First-principles data

## Ba3Cd3SbAs2H3 (space group R3)
DFT-r2SCAN results
ε(0): 17.7

## hafnium(IV) silicate (space group No. 141), +2% (001) biaxial strain
DFT-r2SCAN results
ε(0): 12.0
experiment: unstrained HfSiO4 (I41/amd): static permittivity = 9.71 (powder, LCR meter at 1 MHz)

## Mg2BeHgZn2Te6 (space group No. 5)
DFT-r2SCAN results
ε(0): 10.6

## CaSnSb2O8 (space group No. 65)
DFT-PBEsol results
remark: doubtful: it relaxed to a cell whose proportions differ from the given one's by over 8%
ε(0): 13.2

## BeMgCd2Te4 (space group No. 111), under biaxial strain of +1.6% in the (001) plane, other dimensions fixed
DFT-r2SCAN results
ε(0): 9.8

## Li3HF2 (space group No. 15)
DFT-PBEsol results
ε(0): 9.4

## SnPbO3 (space group No. 146)
DFT-r2SCAN results
ε(0): 9.9
experiment: SnPbO3 (phase not stated): static permittivity = 12 (ceramic, 293 K, at 1 MHz)

## NaPS2 (space group C2/c)
DFT-PBEsol results
remark: doubtful
ε(0): 54.1

## CsC2O2 (space group No. 12), +1.2% strain applied along the [010] axis
DFT-PBEsol results
ε(0): 6.6

## SrMg2As2O8 (space group R-3)
DFT-PBEsol results
remark: doubtful: two programs disagree under PBEsol
ε(0): 25.7

## tetragonal scheelite bismuth vanadium tetraoxide, +2% (001) biaxial strain
DFT-PBEsol results
ε(0): 71.5
experiment: unstrained BiVO4 (monoclinic scheelite): static permittivity = 68 (ceramic, at microwave frequency)

## CuPS3 (space group No. 136), +2.4% strain applied along the [001] axis
r2SCAN+D4 results
ε(0): 8.7

## cadmium selenogallate (space group No. 111), in the unit cell of CdGa2S4
DFT-r2SCAN results
ε(0): 9.6
experiment: unstrained CdGa2Se4 (I-4): static permittivity = 8.2 (along c)

## Rb6OTe2 (space group No. 225)
N12 results
remark: doubtful
ε(0): 11.3

## Rb2AuCuSe2 (space group No. 12), -1% strain applied along the [001] axis
DFT-PBEsol results
ε(0): 8.6

## Mg3Ga2O6 (space group No. 160), under biaxial strain of -2.4% in the (0001) plane, other dimensions fixed
DFT-r2SCAN results
ε(0): 9.5

## BaCa4Te5 (space group No. 12), under biaxial strain of -4.5% in the (001) plane, other dimensions fixed
DFT-PBEsol results
ε(0): 12.1

## magnesium fluosilicate (space group No. 148)
DFT-r2SCAN results
ε(0): 4.4

## HfSi5C6 (space group No. 146), +1.5% (0001) biaxial strain
DFT-r2SCAN results
ε(0): 13.6

## NaLiSn2Cl6 (space group No. 146)
DFT-PBEsol results
ε(0): 16.7

## Na4BaAs2 (space group No. 166)
DFT-r2SCAN results
remark: doubtful
ε(0): 19.2

## Ba2TiPbO6 (space group No. 225)
DFT-PBEsol results
ε(0): 49.5

## Ba2SrO3 (space group No. 71), +1.5% strain applied along the [010] axis
DFT-r2SCAN results
ε(0): 72.4

## Ca4NBiTe (space group No. 63)
DFT-r2SCAN results
ε(0): 17.8

## CaTl2I4 (space group C2/m), at 1 GPa
DFT-PBEsol results
ε(0): 12.6

## Mg4TaNbN6 (space group No. 8), +0.8% (100) biaxial strain
DFT-r2SCAN results
ε(0): 9.9

## RbBiTe2 (space group No. 166)
DFT-PBEsol results
remark: doubtful
ε(0): 28.1

## LiAgIn2Se2S2 (space group No. 5)
DFT-PBEsol results
remark: doubtful
ε(0): 10.1

## AlSbF6 (space group No. 12)
DFT-r2SCAN results
ε(0): 10.7

## RbIrTe2 (space group No. 194), in the unit cell of CsIrTe2
DFT-r2SCAN results
ε(0): 13.4

## Ba2SrLa4O9 (space group No. 146)
DFT-r2SCAN results
ε(0): 32.0

## Na2Ga2OSe3 (space group No. 5), -1% strain applied along the [010] axis
DFT-PBEsol results
ε(0): 10.6